Crystal, Space group, Case, Theory, Theoretical Eg [eV], experimental value
HfSnSSe3, P3m1, -, TPSS, 0.4, -
SnSi5C6, P3m1, +1.5% (10-10) biaxial strain, GFN1-xTB (tight binding), 1.7, -
Janus SnSSe, P3m1, +1.5% (0001) biaxial strain, GW (G0W0@LDA), 1.2, "SnSSe (alloy, P-3m1): band gap 1.59 eV (nanostructure, diffuse reflectance)"
Li2TaNbSe6, R3, -, HSE06@PBE, 1.4, -
NaInS2, R-3m, on the lattice of NaBiS2, HSE06@PBE, 2.3, unstrained NaInS2 (R-3m): band gap 2.3 eV
chalcopyrite CuGaSe2, I-42d, -1.5% biaxial strain in the (001) plane, hybrid DFT (HSE06), 1.2, "unstrained CuGaSe2 (chalcopyrite, I-42d): band gap 1.7 eV (direct)"
KCu2Se2, I4/mmm, under 1.5 GPa, DFT-PBE, 0.0, -
ordered Ga0.25Al0.75N, P-43m, +1% (001) biaxial strain, HSE06@PBE, 4.5, "Ga0.25Al0.75N (alloy, wurtzite, P63mc): band gap 5.25 eV (film, 300 K, deep-UV photoluminescence)"
NbWS2Se2, P-6m2, "under uniaxial strain of +3% in the [11-20] direction, other dimensions fixed", GFN1-xTB (tight binding), 0.0, -
Ga3NAs2, P3m1, -, hybrid DFT (HSE06), 0.0, -
InWO3, Pm-3m, input structure in space group R3c, LAK, 0.0, -
TiSn3O6, P4/mmm, -, rSCAN, 1.5, -
cubic BaTiO3, Pm-3m, -, GW (G0W0@PBE), 3.1, "band gap 3.41 eV (thermal gap from high-temperature equilibrium conductivity (above 600 C), conductivity minimum vs PO2)"
K2Te, P6_3/mmc, -, HSE06@PBE, 2.6, -
MgZnPI, P3m1, +1.6% (0001) biaxial strain, AM05, 1.0, -
ScInAl2N4, P3m1, at the lattice parameters of ScGaAl2N4, DFT-PBE, 1.8, -